{"compound": "LaCN2F", "space_group": "Cmcm", "method": "GGA-PBEsol", "volume per atom [Å3/atom]": 12.9}
{"compound": "orthorhombic Cu5Ga", "space_group": "No. 65", "system": "(001) plane strained biaxially by +2%", "method": "r2SCAN+D3(BJ)-ATM", "volume per atom [Å3/atom]": 11.9}
{"compound": "orthorhombic Cs2P2SO5", "space_group": "No. 44", "system": "(001) plane strained biaxially by +2%", "method": "GGA-PBEsol", "volume per atom [Å3/atom]": 24.1}
{"compound": "rhombohedral MgLu2IrO6", "space_group": "No. 148", "method": "r2SCAN+rVV10", "volume per atom [Å3/atom]": 11.5}
{"compound": "Lu2N", "space_group": "P-3m1", "method": "WC", "volume per atom [Å3/atom]": 18.3}
{"compound": "orthorhombic W2IrNi", "space_group": "No. 47", "method": "TM", "volume per atom [Å3/atom]": 14.0}
{"compound": "monoclinic Sr2CaMoO6", "space_group": "No. 12", "method": "r²SCAN", "volume per atom [Å3/atom]": 13.8, "measured": "Sr2CaMoO6 (P21/c): volume = 13.79 Å³/atom (diffraction)"}
{"compound": "trigonal LaZrSbO6", "space_group": "No. 149", "method": "GGA-PBEsol", "volume per atom [Å3/atom]": 14.4}
{"compound": "Ca2Pt5AuAl4", "space_group": "Cmmm", "system": "+0.75% uniaxial strain along [001]", "method": "HSE12", "volume per atom [Å3/atom]": 17.9}
{"compound": "fergusonite LaNbO4", "space_group": "C2/c", "method": "PET-OMAD-S (machine-learned potential)", "volume per atom [Å3/atom]": 14.0, "measured": "volume = 13.95 Å³/atom (diffraction)"}
{"compound": "hexagonal La2Pd2GeAs", "space_group": "No. 187", "system": "at a pressure of 2 GPa", "method": "rVV10", "volume per atom [Å3/atom]": 23.1}
{"compound": "orthorhombic ordered Ba0.75Ca0.25Te", "space_group": "No. 65", "system": "(001) plane strained biaxially by +1%", "method": "PET-MAD-S 1.6+D3(BJ) (machine-learned potential)", "volume per atom [Å3/atom]": 40.6}
{"compound": "InGa3AlAs2Sb3", "space_group": "Cm", "system": "at 4.5 GPa", "method": "HSE", "volume per atom [Å3/atom]": 25.7}
{"compound": "rhombohedral ordered Ga0.6Al0.4P0.2As0.8", "space_group": "No. 160", "method": "PET-OMat-S+D3(BJ) (machine-learned potential)", "volume per atom [Å3/atom]": 22.3}
{"compound": "rhombohedral AuRhS2", "space_group": "No. 166", "method": "rev-vdW-DF2", "volume per atom [Å3/atom]": 19.0}
{"compound": "orthorhombic zirconium monogermanide (ZrGe)", "space_group": "No. 63", "method": "OFR2", "volume per atom [Å3/atom]": 18.5}
{"compound": "tetragonal Ba3SnO4", "space_group": "No. 139", "method": "optB88-vdW", "volume per atom [Å3/atom]": 20.3}
{"compound": "CaBaTi2O6", "space_group": "Amm2", "method": "r²SCAN", "volume per atom [Å3/atom]": 12.6}
{"compound": "rhombohedral ordered In0.8Al0.2As0.6Sb0.4", "space_group": "No. 160", "system": "(0001) plane strained biaxially by +0.75%", "method": "HSE", "volume per atom [Å3/atom]": 30.2}
{"compound": "hexagonal Nb2WAlC2", "space_group": "No. 186", "method": "rev-vdW-DF2", "volume per atom [Å3/atom]": 13.0}
{"compound": "rhombohedral InB4As2P3", "space_group": "No. 160", "method": "DFT-LDA", "volume per atom [Å3/atom]": 14.4}
{"compound": "tetragonal SrMg2InSn", "space_group": "No. 107", "method": "PET-OMAD-S (machine-learned potential)", "volume per atom [Å3/atom]": 27.2}
{"compound": "tetragonal ordered Mg0.5Cd0.5Se", "space_group": "No. 115", "system": "(001) plane strained biaxially by -1.2%", "method": "DFT-LDA", "volume per atom [Å3/atom]": 26.7}
{"compound": "ilmenite cadmium metastannate", "system": "uniaxial strain ε = -0.75% along [11-20]", "method": "DFT-LDA", "volume per atom [Å3/atom]": 12.8}
{"compound": "hexagonal ordered ReSe1.5Te0.5", "space_group": "No. 187", "method": "DFT-LDA", "volume per atom [Å3/atom]": 19.9}
{"compound": "orthorhombic Ta2NbIr", "space_group": "No. 40", "method": "r²SCAN", "volume per atom [Å3/atom]": 17.0}
{"compound": "monoclinic CaGaH5", "space_group": "No. 4", "method": "BLYP+D3(BJ)", "volume per atom [Å3/atom]": 10.1}
{"compound": "chalcopyrite copper gallium diselenide", "space_group": "No. 122", "system": "uniaxial strain ε = +0.8% along [100]", "method": "r²SCAN", "volume per atom [Å3/atom]": 21.9, "measured": "unstrained CuGaSe2 (I-42d): volume = 21.76 Å³/atom (293 K, diffraction)"}
{"compound": "tetragonal Ru2IrNi2Al5", "space_group": "No. 99", "system": "uniaxial strain ε = -1.5% along [100]", "method": "r²SCAN", "volume per atom [Å3/atom]": 12.6}
{"compound": "monoclinic NaTlCdS2", "space_group": "No. 12", "method": "optB88-vdW", "volume per atom [Å3/atom]": 26.0}
{"compound": "tetragonal Ca5Sb2OTe", "space_group": "No. 123", "method": "r²SCAN", "volume per atom [Å3/atom]": 27.3}
{"compound": "monoclinic La2H2Te2SeS", "space_group": "No. 6", "method": "N12-SX", "volume per atom [Å3/atom]": 27.4}